Calculated properties

| Compound | Symmetry | Method | ν_H | Speed of sound (longitudinal, polycrystalline) [km s⁻¹] | Polycrystalline shear wave velocity [km s⁻¹] | Debye temperature derived from elastic moduli [K] | observed |
|---|---|---|---|---|---|---|---|
| CuO | Fm-3m | vdW-DF-C09 | 0.380 | 6.169 | 2.717 | 436.2 | CuO (C2/c): Poisson's ratio 0.31 (polycrystal, measured elastic data extrapolated to full density), Debye temperature 390 K (calorimetric, low-temperature heat capacity) |
| HfFeRhAl | F-43m | DFT-PBEsol | 0.271 | 5.697 | 3.193 | 437.5 | - |
| Be3HgS4 | P-43m | DFT-PBEsol | 0.299 | 5.606 | 3.002 | 390.9 | - |
| B1 titanium carbide | - | DFT-PBEsol | 0.212 | 10.18 | 6.157 | 943.6 | Poisson's ratio 0.19 (bulk value), longitudinal speed of sound 10.09 km/s (ceramic, 96% dense, pulse-echo ultrasonic), transverse speed of sound 6.1 km/s (ceramic, 96% dense, pulse-echo ultrasonic), Debye temperature 916 K (single crystal) |